DFT results

Mo₃Si₄Ti₂(0 1 0) slab (P2₁/c, #14), d_slab = 13.2 Å
functional: HSE
calculated band gap: 0.0 eV

TiSe2 (P-3c1), sheet, 1 layer
functional: HSE06+D3(BJ)
calculated band gap: 0.3 eV
lab value: TiSe2 (P-3c1): band gap = 0.09 eV (film, 3 layers, 10 K, ARPES)

InGaS2 (C2/m)
functional: HSE06+D3(BJ)
calculated band gap: 2.1 eV

Rb2MoO2S2 (C2/c)
functional: HSE
calculated band gap: 3.2 eV